Formula; Symmetry; Case; Method; net spin moment [μB/atom]; lab value
monoclinic CoCuO7P2; C2; at p = 8 GPa; DFT-r2SCAN; 0.36; -
tetragonal Fe2V3W; P4/mmm; -; DFT-PBEsol; 0.19; -
hexagonal MnNi6Zn; P-6m2; -3.6% [1-100] uniaxial strain, lateral dimensions fixed; DFT-PBEsol; 0.67; -
MnMoAs2; Pmn21; spins 90° spiral; DFT-HSE06; 0.00; -
FePd5; R32; -; LAK; 0.82; -
tetragonal Fe3MnS4; P-42m; -; AM05; 0.13; -
PuSi; Pm-3m; -; DFT (LDA); 2.60; PuSi (Pnma): saturation moment per atom 0.165 μB (saturation magnetisation)
monoclinic Cl6CrMn2; C2/m; -; OFR2; 1.56; -
triclinic Al11Cr4; P-1; +2.4% strain applied along the [100] axis; TM; 0.33; -
monoclinic MnO; Cm; at p = 4 GPa; DFT-HSE06; 0.00; -
tetragonal BeMnSe2; P-4m2; 120° spiral magnetic order; DFT-HSE06; 0.00; -
YVNO; P4/mmm; -; mTASK; 0.00; -